Relaxed structures from a DFT study of Ni on Sn's site in SnO2 (P42/mnm)

They can include metastable forms and reference structures, such as a clean host or a free molecule. Learned potentials proposed many of the starting structures, and made any amorphous part.

A periodic cell (NiO96Sn47), relaxed in r2SCAN:
144
Lattice="-9.5187 -9.5187 0 9.5187 -9.5187 0 0 -9.5187 9.6027" pbc="T T T"
O 1.369 -17.665 0
O -1.472 -15.704 0
Sn -0.001 -14.274 0
O -3.301 -12.819 0
O 1.454 -12.82 0
O -6.184 -10.992 0
O -1.453 -10.972 0
O 3.301 -10.973 0
Sn -4.755 -9.52 0
Sn 0 -9.519 0
Sn 4.755 -9.517 0
O -3.301 -8.065 0
O 1.453 -8.066 0
O 6.184 -8.046 0
O -6.247 -6.248 0
O -1.454 -6.218 0
O 3.301 -6.218 0
Sn -4.759 -4.76 0
Sn 0.001 -4.764 0
Sn 4.76 -4.76 0
O -3.271 -3.271 0
O 1.472 -3.333 0
O -1.369 -1.373 0
Ni 0.001 0 0
O -0.884 -18.158 1.47
O -8.635 -10.399 1.47
Sn -2.359 -16.679 1.578
Sn 2.339 -16.698 1.588
O -3.827 -15.21 1.601
O 0.921 -15.207 1.596
O 3.835 -13.354 1.593
O -5.691 -13.347 1.601
O -0.918 -13.347 1.604
Sn -7.159 -11.878 1.578
Sn -2.376 -11.895 1.603
Sn 2.375 -11.894 1.603
Sn 7.18 -11.858 1.588
O -3.828 -10.437 1.604
O 0.922 -10.44 1.612
O 5.689 -10.439 1.595
O -5.689 -8.599 1.596
O -0.922 -8.597 1.612
O 3.828 -8.601 1.605
Sn -2.375 -7.144 1.603
Sn 2.376 -7.143 1.603
O -3.835 -5.683 1.593
O 0.919 -5.691 1.604
O -0.921 -3.831 1.596
Sn 0 -19.037 3.13
O -1.448 -20.487 3.203
O -3.277 -17.605 3.182
O 1.448 -17.588 3.203
O -1.432 -15.761 3.182
O -6.214 -15.733 3.2
O 3.298 -15.74 3.183
Sn -4.759 -14.278 3.192
Sn 0.004 -14.28 3.199
Sn 4.76 -14.278 3.202
O -8.087 -12.795 3.182
O -3.304 -12.823 3.201
O 1.456 -12.821 3.207
O 6.221 -12.816 3.183
O -6.242 -10.951 3.182
O -1.454 -10.974 3.211
O 3.303 -10.975 3.207
Sn -4.761 -9.514 3.199
Sn 0 -9.519 3.228
Sn 4.761 -9.523 3.199
O -3.303 -8.063 3.207
O 1.455 -8.064 3.211
O -1.456 -6.216 3.207
Sn -0.004 -4.758 3.199
O 0.921 -19.958 4.763
O -5.675 -18.107 4.799
O -0.921 -18.117 4.764
O 3.843 -18.107 4.804
Sn -7.134 -16.652 4.806
Sn -2.373 -16.664 4.79
Sn 2.385 -16.653 4.796
O -8.588 -15.194 4.799
O -3.831 -15.206 4.796
O 0.931 -15.194 4.804
O 5.687 -15.206 4.806
O -5.687 -13.35 4.797
O -0.931 -13.362 4.799
O 3.831 -13.35 4.806
O 8.588 -13.362 4.804
Sn -7.145 -11.892 4.79
Sn -2.385 -11.903 4.806
Sn 2.374 -11.892 4.813
Sn 7.134 -11.904 4.797
O -3.843 -10.449 4.799
O 0.921 -10.439 4.839
O 5.676 -10.449 4.804
O -0.92 -8.598 4.839
Sn -2.373 -7.146 4.812
Sn 0.004 -23.798 6.404
O 1.456 -22.34 6.396
O -1.455 -20.492 6.392
O 3.303 -20.494 6.396
Sn -4.761 -19.033 6.404
Sn 0 -19.038 6.374
Sn 4.761 -19.042 6.404
O -3.303 -17.581 6.396
O 1.455 -17.582 6.392
O 6.242 -17.605 6.421
O 8.087 -15.761 6.421
O -6.221 -15.74 6.419
O -1.456 -15.735 6.396
O 3.304 -15.733 6.402
Sn -4.759 -14.278 6.401
Sn -0.004 -14.277 6.404
Sn 4.759 -14.278 6.411
O -3.297 -12.816 6.42
O 1.432 -12.795 6.421
O 6.214 -12.823 6.402
O -1.448 -10.968 6.399
O 3.278 -10.951 6.421
O 1.448 -8.069 6.399
Sn 0 -9.519 6.473
O 0.921 -24.725 8.007
O -0.918 -22.865 7.998
O 3.835 -22.873 8.01
Sn -2.376 -21.413 7.999
Sn 2.375 -21.413 8
O -3.828 -19.956 7.998
O 0.922 -19.959 7.991
O 5.689 -19.957 8.007
O -5.689 -18.117 8.007
O -0.922 -18.116 7.991
O 3.828 -18.119 7.998
Sn -7.18 -16.698 8.015
Sn -2.375 -16.662 8
Sn 2.376 -16.661 7.999
Sn 7.16 -16.679 8.025
O -3.835 -15.202 8.009
O 0.919 -15.209 7.998
O 5.691 -15.21 8.002
O -0.921 -13.35 8.007
O 3.828 -13.347 8.002
Sn -2.339 -11.858 8.015
Sn 2.359 -11.878 8.025
O 8.636 -18.157 8.132
O 0.885 -10.398 8.132

A periodic cell (NiO96Sn47, charge +2), relaxed in r2SCAN with forces of up to 0.18 eV/Å left:
144
Lattice="-9.5187 -9.5187 0 9.5187 -9.5187 0 0 -9.5187 9.6027" pbc="T T T"
O -1.451 -15.748 0.003
Sn -0.003 -14.294 0.003
Sn 4.76 -14.275 0.006
O 1.457 -12.854 0.001
O -1.453 -10.984 -0.001
O 3.298 -10.999 0.002
Sn -4.735 -9.517 0.009
Sn -0.007 -9.516 0.01
O 1.444 -8.057 0.004
O -3.316 -8.05 0.008
O -6.305 -6.323 0.011
O -1.474 -6.201 0.004
O 3.313 -6.214 0.002
Sn -0.013 -4.753 0.003
O 1.432 -3.256 0.046
O -8.074 -8.855 0.54
O -8.427 -10.048 1.291
O -0.984 -18.245 1.474
Sn -2.386 -16.695 1.579
O 0.916 -15.289 1.583
O -3.808 -15.221 1.599
O -5.629 -13.397 1.593
O -0.91 -13.382 1.609
O 3.813 -13.391 1.6
Sn -7.009 -11.966 1.576
Sn -2.366 -11.912 1.599
Sn 2.363 -11.907 1.605
Sn 7.134 -11.873 1.589
O -3.836 -10.453 1.609
O 0.914 -10.452 1.607
O 5.676 -10.443 1.597
O -5.661 -8.575 1.618
O -0.934 -8.595 1.609
O 3.822 -8.604 1.602
Sn -2.375 -7.134 1.61
Sn 2.378 -7.136 1.589
O -3.867 -5.697 1.603
O 0.931 -5.66 1.6
O -0.943 -3.817 1.588
Sn 2.431 -16.642 1.711
O -8.116 -12.719 3.133
O -1.388 -20.497 3.167
Sn -0.084 -18.927 3.212
O -3.288 -17.61 3.2
O 1.439 -17.571 3.244
O -1.417 -15.811 3.185
O -6.204 -15.734 3.182
Sn -4.729 -14.3 3.198
Sn -0.001 -14.309 3.208
Sn 4.778 -14.257 3.223
O 1.452 -12.851 3.205
O -3.293 -12.829 3.195
O 6.229 -12.799 3.196
O -1.453 -10.975 3.199
O 3.296 -10.991 3.206
O -6.259 -10.924 3.16
Sn -4.735 -9.518 3.215
Sn -0.006 -9.521 3.212
Sn 4.743 -9.528 3.197
O -3.296 -8.059 3.213
O 1.443 -8.066 3.179
O -1.46 -6.199 3.206
Sn -0.01 -4.74 3.186
O 3.319 -15.719 3.268
Sn 2.367 -7.149 4.747
O -0.919 -22.872 4.799
Sn -2.364 -21.41 4.803
Sn 2.355 -21.389 4.784
O 0.904 -19.919 4.758
O -0.961 -18.1 4.836
O 3.834 -18.117 4.807
Sn -2.405 -16.65 4.811
Sn 7.147 -16.655 4.813
O -8.58 -15.183 4.78
O -3.821 -15.182 4.803
O 0.926 -15.207 4.82
O 5.699 -15.188 4.819
O -0.935 -13.373 4.798
O -5.69 -13.324 4.762
O 3.836 -13.335 4.815
Sn -2.37 -11.898 4.79
Sn 2.361 -11.898 4.81
O -3.847 -10.46 4.805
O 0.924 -10.43 4.826
O 5.687 -10.447 4.796
O -0.905 -8.584 4.828
O 3.826 -8.6 4.803
Sn 2.386 -16.657 4.86
O -6.181 -15.693 6.3
Sn 0.004 -23.812 6.396
O 1.451 -22.35 6.388
O -1.445 -20.494 6.4
O 3.289 -20.501 6.395
Sn -4.766 -19.051 6.4
Sn 0.002 -19.039 6.417
Sn 4.753 -19.044 6.409
O -3.341 -17.57 6.413
O 1.443 -17.58 6.426
O 6.245 -17.611 6.414
O 8.105 -15.782 6.428
O -1.478 -15.724 6.411
O 3.311 -15.724 6.43
Sn -0.013 -14.278 6.411
Sn 4.757 -14.259 6.413
Sn -4.749 -14.225 6.382
O -3.298 -12.808 6.401
O 1.425 -12.794 6.425
O 6.221 -12.813 6.403
O -1.459 -10.958 6.391
O 3.254 -10.944 6.432
Sn 0.002 -9.512 6.442
O 1.474 -8.047 6.414
Sn -7.022 -16.566 7.873
O 0.935 -24.793 8.022
O -0.905 -22.894 7.997
O 3.794 -22.917 8.01
Sn -2.37 -21.422 8
Sn 2.364 -21.42 8.001
O 0.916 -19.97 8.011
O 5.672 -19.97 8.005
O -3.833 -19.949 8.001
O -5.737 -18.125 8.026
O -0.938 -18.115 8.009
O 3.818 -18.122 8
Sn -2.387 -16.655 8.008
Sn 2.376 -16.653 8.018
Sn 7.139 -16.681 8.022
O -3.894 -15.222 8.004
O 0.926 -15.183 8.014
O 5.706 -15.205 7.984
O -0.929 -13.342 8.008
O 3.823 -13.346 8.021
Sn -2.369 -11.877 7.987
Sn 2.347 -11.884 8.027
O 8.648 -18.14 8.126
O 0.8 -10.433 8.115
Ni 9.341 -19.13 9.545
O -3.286 -22.352 9.598
O -6.169 -20.511 9.6
O 8.076 -20.451 9.579
Sn 4.734 -19.046 9.599
O 6.173 -17.577 9.593
Sn 4.798 -14.309 9.584
O -3.297 -12.803 9.592

A periodic cell (NiO96Sn47, charge -1, atomic moments summing to 1 μB), relaxed in r2SCAN:
144
Lattice="-9.5187 -9.5187 0 9.5187 -9.5187 0 0 -9.5187 9.6027" pbc="T T T"
O -1.478 -15.698 0.006
Sn -0.003 -14.278 0.002
O -3.3 -12.818 0
O -1.452 -10.971 0
Sn 0 -9.519 0
Sn 4.759 -9.515 0.002
O -8.099 -8.099 0
O -3.297 -8.069 0.003
O 1.452 -8.067 0
O 6.179 -8.041 0.006
O -6.22 -6.22 0
O -1.45 -6.222 0.003
O 3.3 -6.219 0
Sn -4.759 -4.76 0
Sn 4.76 -4.76 0
O -3.299 -3.299 0
O -1.42 -1.42 0
Ni 0 0 0
O -8.647 -10.391 1.48
O -0.935 -18.103 1.565
Sn -2.362 -16.676 1.601
Sn 2.343 -16.693 1.576
O -3.834 -15.203 1.605
O 0.92 -15.194 1.603
O 3.835 -13.354 1.599
O -5.698 -13.34 1.598
O -0.92 -13.34 1.604
Sn -7.178 -11.859 1.568
Sn -2.377 -11.894 1.605
Sn 2.379 -11.898 1.599
Sn 7.173 -11.861 1.576
O -3.825 -10.437 1.604
O 0.924 -10.442 1.609
O 5.675 -10.439 1.603
O -5.674 -8.595 1.598
O -0.92 -8.599 1.613
O 3.821 -8.599 1.604
Sn -2.374 -7.145 1.607
Sn 2.375 -7.141 1.605
O -3.828 -5.69 1.598
O 0.918 -5.694 1.604
O -0.924 -3.845 1.598
Sn -0.024 -19.013 3.123
O -1.45 -20.498 3.204
O -3.32 -17.573 3.209
O 1.46 -17.588 3.204
O -6.219 -15.73 3.204
O -1.464 -15.717 3.209
O 3.304 -15.741 3.181
Sn -4.768 -14.269 3.191
Sn -0.003 -14.275 3.202
Sn 4.766 -14.285 3.199
O -8.087 -12.796 3.18
O -3.308 -12.818 3.204
O 1.457 -12.824 3.201
O 6.222 -12.822 3.181
O -6.241 -10.951 3.18
O -1.455 -10.974 3.212
O 3.305 -10.976 3.201
Sn -4.761 -9.516 3.198
Sn 0.004 -9.523 3.23
Sn 4.756 -9.516 3.202
O -3.294 -8.071 3.211
O 1.455 -8.063 3.212
O -1.448 -6.225 3.211
Sn -0.003 -4.758 3.198
Sn 2.364 -21.401 4.785
O 0.911 -19.949 4.759
O -5.684 -18.111 4.805
O -0.932 -18.106 4.779
O 3.846 -18.106 4.804
Sn -7.135 -16.652 4.814
Sn -2.385 -16.652 4.8
Sn 2.385 -16.654 4.789
O -8.587 -15.191 4.799
O -3.844 -15.194 4.802
O 0.926 -15.203 4.798
O 5.696 -15.215 4.806
O -0.926 -13.354 4.805
O 3.844 -13.363 4.801
O 8.587 -13.365 4.804
O -5.696 -13.341 4.796
Sn -2.385 -11.902 4.814
Sn 2.385 -11.904 4.803
Sn 7.135 -11.904 4.789
O 0.932 -10.45 4.823
O -3.846 -10.45 4.799
O 5.684 -10.445 4.798
O -0.911 -8.608 4.843
Sn -2.364 -7.155 4.818
Sn 0.003 -23.798 6.404
O 1.448 -22.332 6.391
O -1.455 -20.493 6.391
O 3.294 -20.486 6.391
Sn -4.757 -19.04 6.401
Sn -0.004 -19.033 6.372
Sn 4.761 -19.04 6.404
O -3.305 -17.581 6.402
O 1.455 -17.583 6.391
O 6.241 -17.606 6.423
O 8.087 -15.76 6.423
O -6.222 -15.734 6.421
O -1.457 -15.732 6.402
O 3.308 -15.739 6.399
Sn -4.766 -14.271 6.403
Sn 0.003 -14.281 6.401
Sn 4.769 -14.287 6.411
O -3.304 -12.816 6.422
O 1.464 -12.839 6.394
O 6.22 -12.827 6.399
O -1.46 -10.968 6.399
O 3.32 -10.983 6.394
O 1.45 -8.058 6.399
Sn 0.025 -9.543 6.48
O 0.924 -24.711 8.004
O -0.918 -22.862 7.999
O 3.829 -22.866 8.005
Sn -2.375 -21.415 7.998
Sn 2.374 -21.412 7.995
O -3.821 -19.957 7.999
O 0.92 -19.957 7.989
O 5.674 -19.962 8.004
O -5.675 -18.117 7.999
O -0.924 -18.114 7.994
O 3.825 -18.119 7.999
Sn -7.173 -16.695 8.027
Sn -2.379 -16.658 8.003
Sn 2.378 -16.662 7.997
Sn 7.179 -16.697 8.034
O -3.835 -15.203 8.003
O 0.92 -15.217 7.999
O 5.698 -15.217 8.004
O -0.92 -13.363 7.999
O 3.834 -13.353 7.998
Sn -2.343 -11.864 8.027
Sn 2.362 -11.88 8.002
O 0.935 -10.453 8.037
O 8.647 -18.166 8.123
O 1.45 -22.335 9.6
O -6.179 -20.515 9.596
O 3.297 -20.487 9.6
Sn -4.759 -19.041 9.601
Sn 0.003 -14.279 9.601
O 1.478 -12.858 9.596

A periodic cell (NiO96Sn47, charge +1, atomic moments summing to 2.7 μB), relaxed in r2SCAN:
144
Lattice="-9.5187 -9.5187 0 9.5187 -9.5187 0 0 -9.5187 9.6027" pbc="T T T"
O -1.46 -15.717 0.001
Sn 0 -14.266 0
O -3.303 -12.821 0
O -6.197 -10.98 -0.001
O -1.454 -10.974 0
Sn -4.747 -9.519 0
Sn 0 -9.519 0
Sn 4.747 -9.518 -0.001
O -8.105 -8.103 0
O -3.301 -8.064 0.001
O 1.454 -8.064 0
O 6.197 -8.058 0.001
O -6.223 -6.224 0
O -1.454 -6.219 0.001
O 3.303 -6.217 0
Sn -4.759 -4.76 0
Sn 0 -4.772 0
Sn 4.759 -4.759 0
O -3.296 -3.295 0
O 1.46 -3.321 -0.001
O -1.415 -1.417 0
Ni 0 0 0
O -0.893 -18.147 1.485
O -8.643 -10.394 1.466
Sn -2.369 -16.668 1.584
Sn 2.371 -16.667 1.598
O -3.829 -15.207 1.6
O 0.923 -15.207 1.592
O -0.923 -13.352 1.605
O 3.835 -13.354 1.599
O -5.692 -13.346 1.598
Sn -7.154 -11.884 1.579
Sn -2.378 -11.896 1.602
Sn 2.378 -11.897 1.602
Sn 7.148 -11.89 1.597
O -3.832 -10.44 1.605
O 0.924 -10.441 1.61
O 5.69 -10.441 1.592
O -5.689 -8.596 1.591
O -0.922 -8.598 1.611
O 3.832 -8.597 1.605
Sn -2.376 -7.143 1.605
Sn 2.378 -7.141 1.602
O -3.832 -5.685 1.599
O 0.923 -5.685 1.605
O -0.924 -3.831 1.591
Sn -0.006 -19.031 3.144
O -1.449 -20.489 3.191
O -3.28 -17.603 3.184
O 1.451 -17.587 3.191
O -1.433 -15.759 3.183
O -6.215 -15.733 3.201
O 3.303 -15.737 3.196
Sn -4.762 -14.275 3.194
Sn 0.004 -14.279 3.2
Sn 4.761 -14.28 3.203
O -8.094 -12.788 3.178
O -3.306 -12.821 3.201
O 1.455 -12.822 3.205
O 6.217 -12.821 3.196
O -1.453 -10.974 3.208
O 3.304 -10.975 3.205
O -6.249 -10.945 3.177
Sn -4.761 -9.514 3.2
Sn 0.001 -9.52 3.223
Sn 4.76 -9.523 3.2
O -3.301 -8.065 3.208
O 1.454 -8.064 3.208
O -1.452 -6.219 3.208
Sn -0.005 -4.758 3.199
Sn 2.371 -21.408 4.79
O 0.918 -19.955 4.763
O -5.679 -18.108 4.8
O -0.925 -18.114 4.768
O 3.842 -18.108 4.804
Sn -7.139 -16.656 4.804
Sn -2.378 -16.66 4.794
Sn 2.381 -16.658 4.798
O -8.588 -15.194 4.799
O -3.834 -15.203 4.795
O 0.929 -15.197 4.803
O 5.691 -15.208 4.809
O -0.929 -13.359 4.8
O 3.834 -13.353 4.807
O 8.588 -13.362 4.804
O -5.691 -13.348 4.794
Sn -2.381 -11.898 4.804
Sn 2.377 -11.897 4.809
Sn 7.139 -11.9 4.798
O -3.842 -10.448 4.799
O 0.925 -10.442 4.835
O 5.679 -10.448 4.802
O -0.918 -8.601 4.839
Sn -2.371 -7.148 4.813
Sn 0.005 -23.798 6.403
O 1.452 -22.337 6.394
O -1.455 -20.492 6.394
O 3.301 -20.491 6.394
Sn -4.76 -19.034 6.403
Sn -0.001 -19.036 6.38
Sn 4.761 -19.042 6.403
O -3.305 -17.582 6.397
O 1.453 -17.582 6.394
O 6.249 -17.611 6.425
O 8.094 -15.768 6.425
O -6.217 -15.735 6.406
O -1.455 -15.734 6.397
O 3.306 -15.735 6.402
Sn -4.761 -14.276 6.399
Sn -0.004 -14.277 6.402
Sn 4.762 -14.281 6.409
O -3.303 -12.819 6.407
O 1.433 -12.797 6.419
O 6.215 -12.824 6.402
O -1.451 -10.969 6.411
O 3.28 -10.953 6.418
O 1.449 -8.067 6.411
Sn 0.006 -9.526 6.458
O 0.924 -24.725 8.011
O -0.923 -22.871 7.998
O 3.832 -22.872 8.004
Sn -2.378 -21.416 8.001
Sn 2.376 -21.413 7.997
O -3.832 -19.959 7.998
O 0.922 -19.959 7.991
O 5.689 -19.96 8.011
O -5.69 -18.115 8.011
O -0.924 -18.115 7.993
O 3.832 -18.116 7.997
Sn -7.148 -16.666 8.005
Sn -2.378 -16.66 8.001
Sn 2.378 -16.66 8
Sn 7.154 -16.672 8.024
O -3.835 -15.203 8.003
O 0.923 -15.204 7.998
O 5.692 -15.21 8.005
O -0.923 -13.349 8.01
O 3.829 -13.349 8.002
Sn -2.371 -11.889 8.005
Sn 2.369 -11.888 8.018
O 8.643 -18.163 8.137
O 0.892 -10.41 8.118
O 1.454 -22.337 9.601
O 3.301 -20.493 9.602

A periodic cell (NiO48Sn23, charge +2), relaxed in HSE06 with forces of up to 0.59 eV/Å left:
72
Lattice="9.5187 0 0 0 9.5187 0 0 0 9.6027" pbc="T T T"
O 3.211 3.19 0.002
O 1.447 6.236 0.036
O 1.397 0.649 0.537
O 1.058 8.994 1.268
O 8.534 0.793 1.47
O 3.841 0.937 1.61
Sn 7.138 2.352 1.576
O 0.924 3.781 1.575
O 5.678 3.817 1.588
O 3.877 5.6 1.578
O 8.601 5.68 1.586
Sn 2.512 7.048 1.572
Sn 7.15 7.162 1.579
O 5.673 8.597 1.593
Sn 2.428 2.402 1.69
O 1.42 6.288 3.129
O 3.257 8.091 3.15
Sn 4.772 0.001 3.2
Sn 9.412 0.124 3.224
O 6.244 1.445 3.203
O 1.422 1.476 3.209
O 8.093 3.245 3.179
O 3.325 3.313 3.235
Sn 4.812 4.764 3.21
Sn 9.508 4.754 3.182
O 6.243 6.245 3.179
O 8.128 8.07 3.158
O 3.826 0.917 4.796
Sn 2.368 2.375 4.792
Sn 7.121 2.401 4.814
O 0.936 3.861 4.79
O 5.713 3.883 4.809
O 3.838 5.733 4.767
O 8.591 5.67 4.783
Sn 2.339 7.176 4.781
Sn 7.164 7.156 4.781
O 5.673 8.587 4.79
O 0.896 8.662 4.773
O 8.58 0.956 4.858
O 3.346 3.355 6.312
O 1.471 1.487 6.432
O 6.211 1.455 6.415
O 8.078 3.273 6.426
Sn 4.772 4.843 6.383
Sn 9.508 4.757 6.393
O 1.426 6.249 6.401
O 6.233 6.251 6.394
O 3.234 8.09 6.416
O 8.066 8.079 6.38
Sn 4.748 9.509 6.396
Sn 0.002 0.009 6.453
Sn 2.502 2.495 7.871
O 3.771 0.92 8.009
Sn 7.137 2.363 8.015
O 0.941 3.794 8.017
O 5.649 3.827 7.979
O 3.796 5.649 8.02
O 8.616 5.68 7.996
Sn 2.33 7.157 8.017
Sn 7.16 7.168 7.977
O 5.665 8.611 7.992
O 8.629 0.876 8.13
O 0.776 8.608 8.122
Ni 9.33 9.422 9.546
Sn 4.76 0.004 9.597
O 6.17 1.483 9.589
O 8.051 3.302 9.598
Sn 4.816 4.748 9.578
Sn 9.507 4.754 9.598
O 6.25 6.24 9.58
O 3.334 8.026 9.596
O 8.068 8.111 9.569

A periodic cell (NiO48Sn23, charge +1, net moment 3 μB), relaxed in HSE06 with forces of up to 0.11 eV/Å left:
72
Lattice="9.5187 0 0 0 9.5187 0 0 0 9.6027" pbc="T T T"
O 6.218 1.459 0
O 8.054 3.326 0.001
O 8.103 8.103 -0.001
O 8.682 0.858 1.406
O 0.894 8.644 1.489
O 3.854 0.919 1.606
Sn 2.37 2.364 1.591
Sn 7.138 2.389 1.574
O 5.684 3.85 1.605
O 0.925 3.851 1.601
O 3.838 5.695 1.601
O 8.598 5.71 1.584
Sn 7.08 7.074 1.649
Sn 2.369 7.163 1.586
O 5.713 8.592 1.58
Sn 4.771 0.001 3.198
O 6.277 1.421 3.169
O 1.434 1.451 3.19
O 3.281 3.283 3.195
O 8.095 3.268 3.171
Sn 4.722 4.743 3.208
Sn 0.012 4.766 3.197
O 6.194 6.197 3.237
O 1.432 6.265 3.19
O 3.285 8.083 3.195
O 8.048 8.061 3.178
Sn 0.016 9.487 3.164
O 3.855 0.931 4.796
O 8.6 0.9 4.784
Sn 2.362 2.362 4.8
Sn 7.157 2.37 4.791
O 5.671 3.804 4.791
O 0.932 3.854 4.803
O 3.805 5.67 4.809
O 8.591 5.677 4.795
Sn 7.151 7.15 4.8
Sn 2.372 7.156 4.809
O 0.901 8.598 4.816
O 5.678 8.59 4.805
Sn 4.766 0.011 6.403
Sn 9.49 0.014 6.438
O 1.452 1.433 6.409
O 6.266 1.431 6.41
O 3.284 3.28 6.404
O 8.083 3.284 6.405
Sn 4.743 4.722 6.392
Sn 0.002 4.771 6.402
O 6.198 6.193 6.363
O 1.421 6.276 6.43
O 8.062 8.047 6.422
O 3.27 8.094 6.428
O 3.852 0.924 7.998
Sn 2.365 2.369 8.008
Sn 7.164 2.369 8.015
O 5.696 3.837 7.999
O 0.919 3.853 7.993
O 3.85 5.684 7.994
O 8.592 5.712 8.02
Sn 2.388 7.139 8.025
Sn 7.075 7.08 7.951
O 5.711 8.597 8.016
O 8.645 0.894 8.111
O 0.859 8.681 8.192
Sn 4.752 0.012 9.601
Ni 0.091 0.09 9.601
O 1.471 1.469 9.601
O 3.301 3.3 9.601
Sn 4.746 4.746 9.601
Sn 0.014 4.751 9.601
O 1.461 6.216 9.6
O 6.223 6.223 9.601
O 3.327 8.053 9.599

A periodic cell (NiO48Sn23), relaxed in HSE06 with forces of up to 0.13 eV/Å left:
72
Lattice="9.5187 0 0 0 9.5187 0 0 0 9.6027" pbc="T T T"
Ni 0.002 0 -0.001
O 8.646 0.869 1.474
O 0.875 8.649 1.476
O 3.826 0.91 1.598
Sn 2.339 2.338 1.589
Sn 7.163 2.356 1.579
O 0.913 3.828 1.598
O 5.687 3.833 1.591
O 3.833 5.685 1.591
O 8.608 5.691 1.598
Sn 2.358 7.163 1.577
Sn 7.182 7.181 1.589
O 5.694 8.609 1.597
Sn 0.001 0 3.161
Sn 4.761 0 3.195
O 6.252 1.433 3.185
O 1.45 1.453 3.208
O 3.295 3.294 3.184
O 8.088 3.267 3.185
Sn 0.001 4.759 3.195
Sn 4.761 4.759 3.189
O 6.225 6.225 3.184
O 1.434 6.253 3.185
O 3.269 8.085 3.185
O 8.069 8.067 3.209
O 3.857 0.935 4.799
O 8.604 0.914 4.801
Sn 2.393 2.392 4.799
Sn 7.151 2.369 4.8
O 5.687 3.833 4.8
O 0.937 3.858 4.8
O 3.833 5.685 4.799
O 8.584 5.661 4.8
Sn 2.37 7.149 4.8
Sn 7.128 7.127 4.8
O 0.916 8.605 4.799
O 5.663 8.584 4.8
Sn 0.001 0.001 6.439
Sn 4.76 0 6.404
O 6.252 1.434 6.415
O 1.452 1.451 6.391
O 3.295 3.294 6.416
O 8.087 3.267 6.415
Sn 0.001 4.759 6.404
Sn 4.76 4.76 6.411
O 6.225 6.225 6.416
O 1.433 6.253 6.415
O 3.269 8.085 6.415
O 8.071 8.066 6.391
O 3.827 0.91 8.002
Sn 2.339 2.338 8.011
Sn 7.163 2.356 8.022
O 0.913 3.827 8.002
O 5.687 3.833 8.009
O 3.833 5.685 8.009
O 8.607 5.691 8.002
Sn 2.357 7.163 8.022
Sn 7.181 7.181 8.011
O 5.694 8.609 8.002
O 8.646 0.87 8.125
O 0.875 8.65 8.125
Sn 4.76 0.001 9.601
O 1.365 1.369 9.601
O 6.196 1.471 9.601
O 3.263 3.261 9.601
O 8.05 3.321 9.602
Sn 0.001 4.759 9.601
Sn 4.76 4.759 9.601
O 1.47 6.197 9.601
O 6.257 6.258 9.601
O 3.325 8.048 9.601
O 8.155 8.149 9.601

A periodic cell (NiO48Sn23, charge -1, net moment 1 μB), relaxed in HSE06:
72
Lattice="9.5187 0 0 0 9.5187 0 0 0 9.6027" pbc="T T T"
O 6.194 1.471 0.007
O 8.048 3.325 0.007
O 0.865 8.655 1.485
O 3.837 0.918 1.598
O 8.593 0.927 1.587
Sn 2.341 2.345 1.577
Sn 7.167 2.353 1.606
O 0.913 3.838 1.605
O 5.689 3.83 1.6
O 3.826 5.694 1.595
O 8.602 5.683 1.599
Sn 2.34 7.18 1.565
Sn 7.175 7.179 1.577
O 5.682 8.606 1.605
Sn 4.756 0.006 3.197
Sn 9.5 0.02 3.155
O 1.466 1.454 3.211
O 6.214 1.46 3.218
O 3.297 3.295 3.184
O 8.059 3.306 3.218
Sn 4.759 4.76 3.187
Sn 9.514 4.763 3.197
O 1.435 6.247 3.176
O 6.224 6.222 3.184
O 3.273 8.085 3.176
O 8.066 8.054 3.211
O 3.852 0.931 4.806
O 8.604 0.915 4.819
Sn 2.39 2.389 4.8
Sn 7.151 2.369 4.816
O 5.684 3.836 4.808
O 0.932 3.851 4.794
O 3.836 5.683 4.792
O 8.589 5.668 4.806
Sn 2.37 7.15 4.783
Sn 7.13 7.13 4.8
O 0.916 8.603 4.78
O 5.669 8.588 4.794
O 6.248 1.434 6.423
O 1.455 1.465 6.389
O 3.296 3.296 6.416
O 8.086 3.272 6.423
Sn 0.007 4.755 6.403
Sn 4.761 4.758 6.413
O 1.461 6.213 6.382
O 6.223 6.223 6.416
O 3.307 8.058 6.382
O 8.055 8.065 6.389
Sn 0.021 9.499 6.445
Sn 4.765 9.513 6.403
O 3.838 0.913 7.995
Sn 2.346 2.34 8.023
Sn 7.181 2.339 8.034
O 0.919 3.836 8.001
O 5.695 3.825 8.005
O 3.831 5.689 8
O 8.607 5.681 7.995
Sn 2.354 7.166 7.994
Sn 7.179 7.174 8.022
O 0.927 8.592 8.013
O 5.684 8.601 8.001
O 8.656 0.864 8.115
Ni 0.001 0 9.601
Sn 4.76 0 9.601
O 1.426 1.425 9.601
O 3.293 3.292 9.601
Sn 0.001 4.759 9.601
Sn 4.76 4.759 9.601
O 1.472 6.194 9.592
O 6.228 6.227 9.601
O 3.326 8.047 9.592
O 8.095 8.094 9.601
